Simulation summary

| Formula | Symmetry | Case | Method | Remark | Result | experiment |
|---|---|---|---|---|---|---|
| alpha-quartz SiO<sub>2</sub> | P3<sub>2</sub>21 | Bi incorporated on the Si sublattice (BiSi), 1 in 9 | HISS | - | calculated largest E<sub>g</sub> near the Fermi energy 4.424 eV; calculated E<sub>LUMO</sub> − E<sub>HOMO</sub> 2.394 eV; net spin magnetic moment per cell 1 μ_B; highest spin moment of any atom 0.338 μ_B | undoped SiO2 (quartz, P3121): band gap = 9.0 eV (approximate) |
| In<sub>2</sub>Sc<sub>3</sub>YN<sub>6</sub> | P3m1 | - | DD-r2SCANH+SOC | - | calculated largest E<sub>g</sub> near the Fermi energy 1.603 eV; calculated E<sub>LUMO</sub> − E<sub>HOMO</sub> 1.603 eV | - |
| Zn<sub>2</sub>CaNa<sub>2</sub>O<sub>4</sub> | C2/m | neutral native Zn interstitial (Zn<sub>i</sub>), 27-atom cell | HISS | - | calculated largest E<sub>g</sub> near the Fermi energy 2.750 eV; calculated E<sub>LUMO</sub> − E<sub>HOMO</sub> 2.750 eV | - |
| Ga<sub>2</sub>NP | P1 | Se incorporated on the P sublattice (SeP) (site 2 of 2), 1 in 8 | DFT-HSE06 | - | calculated largest E<sub>g</sub> near the Fermi energy 1.057 eV; calculated E<sub>LUMO</sub> − E<sub>HOMO</sub> 0.000 eV | - |
| MgZrN2 | Pnma | Al substituting for Mg, 1 in 8 | DFT-r2SCAN | - | calculated largest E<sub>g</sub> near the Fermi energy 1.618 eV; calculated E<sub>LUMO</sub> − E<sub>HOMO</sub> 0.000 eV | - |
| Ga<sub>4</sub>CaO<sub>7</sub> | C2/c | Ru incorporated on the Ga sublattice (RuGa) (site 2 of 2), 1 in 16 | DFT-HSE06 | - | calculated largest E<sub>g</sub> near the Fermi energy 2.278 eV; calculated E<sub>LUMO</sub> − E<sub>HOMO</sub> 2.278 eV; net spin magnetic moment per cell 1 μ_B | - |
| Ag2ClBr | I-42d | S substituting for Cl, 1 in 8 | M08-SO | doubtful | calculated largest E<sub>g</sub> near the Fermi energy 3.122 eV; calculated E<sub>LUMO</sub> − E<sub>HOMO</sub> 3.122 eV; net spin magnetic moment per cell 1 μ_B; highest spin moment of any atom 0.365 μ_B | - |
| AgYSe<sub>2</sub> | P-42<sub>1</sub>m | Ba incorporated on the Y sublattice (BaY), 12.5% Ba | DFT-HSE06 | - | calculated largest E<sub>g</sub> near the Fermi energy 1.801 eV; calculated E<sub>LUMO</sub> − E<sub>HOMO</sub> 0.000 eV | - |
| ordered In<sub>0.6</sub>Al<sub>0.4</sub>As<sub>0.2</sub>Sb<sub>0.8</sub> | I-4m2 | P incorporated on the As sublattice (PAs), 1 in 5 | DFT-HSE06 | - | calculated largest E<sub>g</sub> near the Fermi energy 0.661 eV; calculated E<sub>LUMO</sub> − E<sub>HOMO</sub> 0.661 eV | - |
| MnNaRb<sub>2</sub>F<sub>6</sub> | I4/mmm | Co incorporated on the Mn sublattice (CoMn), 1 in 4 | DFT-HSE06 | doubtful | calculated largest E<sub>g</sub> near the Fermi energy 1.716 eV | - |
| Cd7ZnS8 | Imm2 | - | revM11 | - | calculated largest E<sub>g</sub> near the Fermi energy 6.021 eV; calculated E<sub>LUMO</sub> − E<sub>HOMO</sub> 6.021 eV | - |
| Ga<sub>2</sub>Se<sub>2</sub>Te | Cc | neutral Te-on-Ga antisite defect (TeGa) (next to 3 Se and 1 Te), 40-atom cell | DFT-HSE06 | doubtful | calculated largest E<sub>g</sub> near the Fermi energy 0.826 eV | - |
| CoGeO3 | C2/c | - | LDA+U | doubtful | calculated largest E<sub>g</sub> near the Fermi energy 0.685 eV | - |
| PdK<sub>3</sub>H<sub>5</sub> | P4/mbm | Ba incorporated on the K sublattice (BaK) (10-fold site), 1 in 12 | DFT-HSE06 | - | calculated largest E<sub>g</sub> near the Fermi energy 3.457 eV; calculated E<sub>LUMO</sub> − E<sub>HOMO</sub> 0.308 eV; net spin magnetic moment per cell 1 μ_B; highest spin moment of any atom 0.042 μ_B | - |
| Pb<sub>2</sub>MgS<sub>3</sub> | P-3m1 | P incorporated on the S sublattice (PS) (next to 3 Mg and 3 Pb), 1 in 12 | DFT-HSE06 | - | calculated largest E<sub>g</sub> near the Fermi energy 0.655 eV; calculated E<sub>LUMO</sub> − E<sub>HOMO</sub> 0.000 eV | - |
| ordered Hf<sub>0.5</sub>Ti<sub>0.5</sub>NiSi | R3m | neutral Ni vacancy (VNi) (next to 3 Hf, 4 Si and 1 Ti), 24-atom cell | HISS | - | calculated largest E<sub>g</sub> near the Fermi energy 0.314 eV; calculated E<sub>LUMO</sub> − E<sub>HOMO</sub> 0.314 eV | - |
| monoclinic Sb2OSSe | C2/m | neutral Se-site vacancy (VSe), 30-site supercell | r2SCAN+D4 | - | calculated largest E<sub>g</sub> near the Fermi energy 0.998 eV; calculated E<sub>LUMO</sub> − E<sub>HOMO</sub> 0.998 eV | - |
| Al<sub>3</sub>InSc<sub>3</sub>N<sub>7</sub> | Cm | - | Hartree-Fock | - | calculated largest E<sub>g</sub> near the Fermi energy 10.05 eV; calculated E<sub>LUMO</sub> − E<sub>HOMO</sub> 10.05 eV | - |
| MgGeP2 | I-42d | In substituting for Ge, 1 in 10 | DFT-PBEsol | - | calculated largest E<sub>g</sub> near the Fermi energy 1.352 eV; calculated E<sub>LUMO</sub> − E<sub>HOMO</sub> 0.000 eV | undoped MgGeP2 (sphalerite, F-43m): band gap = 2.0 eV |
| In<sub>2</sub>MgSe<sub>4</sub> | P-42m | - | revTPSS | - | calculated largest E<sub>g</sub> near the Fermi energy 1.312 eV; calculated E<sub>LUMO</sub> − E<sub>HOMO</sub> 1.312 eV | - |
| Ge2As2Te5 | P-3m1 | Ag substituting for Te (next to 3 As), 1 in 20 | DFT-HSE06 | - | calculated largest E<sub>g</sub> near the Fermi energy 0.247 eV; calculated E<sub>LUMO</sub> − E<sub>HOMO</sub> 0.000 eV | - |
| GaPbBO<sub>4</sub> | Pnma | neutral Ga vacancy (VGa), 28-atom cell | DFT-r2SCAN | - | calculated largest E<sub>g</sub> near the Fermi energy 2.781 eV; calculated E<sub>LUMO</sub> − E<sub>HOMO</sub> 0.000 eV | - |
| ZnPo | F-43m | - | HISS | - | calculated largest E<sub>g</sub> near the Fermi energy 0.759 eV; calculated E<sub>LUMO</sub> − E<sub>HOMO</sub> 0.759 eV | - |
| MnKSbI<sub>6</sub> | P312 | - | DFT-HSE06 | - | calculated largest E<sub>g</sub> near the Fermi energy 3.435 eV; calculated E<sub>LUMO</sub> − E<sub>HOMO</sub> 3.435 eV; highest spin moment of any atom 4.515 μ_B | - |
| AgRbCsSb | P2<sub>1</sub>/m | neutral Sb vacancy (VSb), 32-atom cell | DFT-HSE06 | doubtful: the moment doesn't fit the electron count, so bands are partly filled on this k-mesh | calculated largest E<sub>g</sub> near the Fermi energy 0.846 eV; calculated E<sub>LUMO</sub> − E<sub>HOMO</sub> 0.000 eV; net spin magnetic moment per cell 0.750 μ_B; highest spin moment of any atom 0.042 μ_B | - |
| K2SrThS4 | P2/m | - | B3PW91 | - | calculated largest E<sub>g</sub> near the Fermi energy 3.687 eV; calculated E<sub>LUMO</sub> − E<sub>HOMO</sub> 3.687 eV | - |
| MnCrY<sub>2</sub>O<sub>6</sub> | P2<sub>1</sub>/c | neutral Cr-on-Y antisite defect (CrY), 40-atom cell | HSEsol | not the ground state | calculated largest E<sub>g</sub> near the Fermi energy 2.108 eV; calculated E<sub>LUMO</sub> − E<sub>HOMO</sub> 2.108 eV; net spin magnetic moment per cell 31 μ_B; highest spin moment of any atom 3.481 μ_B | - |
| Be2SSe | P-4m2 | As substituting for S, 1 in 16 | r2SCAN+D4 | - | calculated largest E<sub>g</sub> near the Fermi energy 2.110 eV; calculated E<sub>LUMO</sub> − E<sub>HOMO</sub> 0.426 eV | - |
| AgSe<sub>2</sub>O<sub>5</sub> | P-1 | Cu incorporated on the Ag sublattice (CuAg), 1 in 4 | rVV10 | doubtful | calculated largest E<sub>g</sub> near the Fermi energy 1.306 eV | - |
| Ga<sub>3</sub>In<sub>4</sub>P<sub>6</sub>As | Imm2 | neutral In vacancy (VIn) (site 2 of 4), 28-atom cell | DFT-HSE06 | doubtful: the run may have ended in a false, metastable or unconverged electronic or spin state | calculated largest E<sub>g</sub> near the Fermi energy 1.167 eV; net spin magnetic moment per cell 0.250 μ_B; highest spin moment of any atom 0.044 μ_B | - |
| ordered Mg<sub>0.4</sub>Cd<sub>0.6</sub>Se<sub>0.4</sub>Te<sub>0.6</sub> | I-4m2 | - | r2SCAN+rVV10 | - | calculated largest E<sub>g</sub> near the Fermi energy 1.585 eV; calculated E<sub>LUMO</sub> − E<sub>HOMO</sub> 1.585 eV | - |
| zircon-type VScO<sub>4</sub> | - | - | DD-r2SCANH | - | calculated largest E<sub>g</sub> near the Fermi energy 4.892 eV; calculated E<sub>LUMO</sub> − E<sub>HOMO</sub> 4.892 eV | optical gap = 3.49 eV (77 K, lowest band of the luminescence excitation spectrum) |